| Formula | Space group | System | lab value | Theory | Remark | Result |
|---|---|---|---|---|---|---|
| KAgO | I4/mmm | - | - | PBE | - | calculated largest Eg near the Fermi energy 1.632 eV; calculated energy separation between the highest filled and lowest empty states 1.632 eV |
| pyrite-type stannic oxide | - | iron on the tin site, on 1 of 8 sublattice sites | undoped SnO2 (phase not stated): band gap 3.5 eV (before swift heavy ion irradiation) | PBE | doubtful | calculated largest Eg near the Fermi energy 0.661 eV |
| MgInAlO4 | R3m | neutral aluminum vacancy, calculated in a cell of 28 atoms | - | HSE06 | - | calculated largest Eg near the Fermi energy 2.190 eV; calculated energy separation between the highest filled and lowest empty states 0.000 eV; net magnetic moment of the simulation cell (spin only) 3 μ_B; max. atomic spin moment ms 0.655 μ_B |
| MgAl2O4 (magnesium aluminum oxide) | Imma | neutral magnesium on the aluminum site (4-fold site), calculated in a cell of 28 atoms | - | PBEsol | - | calculated largest Eg near the Fermi energy 4.823 eV; calculated energy separation between the highest filled and lowest empty states 0.000 eV |
| In2Ga3N5 | R3m | tin on the indium site (site 1 of 2), with 12.5% tin | In2Ga3N5 (alloy, P63mc): band gap 2.05 eV (film, optical transmission) | r2SCAN | - | calculated largest Eg near the Fermi energy 0.615 eV; calculated energy separation between the highest filled and lowest empty states 0.000 eV |
| Al4PAs3 | Pmm2 | - | - | PBE0@PBE | - | calculated largest Eg near the Fermi energy 2.583 eV; calculated energy separation between the highest filled and lowest empty states 2.583 eV |
| GeSiO4 | Cmmm | boron on the silicon site, on 1 of 4 sublattice sites | - | HSE06 | - | calculated largest Eg near the Fermi energy 3.572 eV; calculated energy separation between the highest filled and lowest empty states 0.168 eV; net magnetic moment of the simulation cell (spin only) 0.997 μ_B; max. atomic spin moment ms 0.296 μ_B |
| cubic hafnium(IV) nitride | I-43d | carbon on the nitrogen site, on 1 of 16 sublattice sites | undoped Hf3N4 (I-43d): band gap 2.05 eV (soft X-ray absorption and emission spectroscopy) | r2SCAN | - | calculated largest Eg near the Fermi energy 1.149 eV; calculated energy separation between the highest filled and lowest empty states 0.000 eV |
| GaAl4P5 | Cm | - | - | PBEsol | - | calculated largest Eg near the Fermi energy 1.455 eV; calculated energy separation between the highest filled and lowest empty states 1.455 eV |
| TaNbO5 | P21/m | nitrogen on the oxygen site (next to 1 Nb and 1 Ta), on 1 of 20 sublattice sites | - | HSEsol | doubtful | calculated largest Eg near the Fermi energy 2.579 eV |
| Y2GeSiO7 | Cm | neutral silicon vacancy, calculated in a cell of 55 atoms | - | AM05 | - | calculated largest Eg near the Fermi energy 3.264 eV; calculated energy separation between the highest filled and lowest empty states 0.109 eV |
| zinc-blende boron phosphide | - | neutral phosphorus vacancy, calculated in a cell of 32 atoms | undoped BP (F-43m): band gap 2.1 eV | HSEsol | doubtful | calculated largest Eg near the Fermi energy 1.125 eV; net magnetic moment of the simulation cell (spin only) 1 μ_B |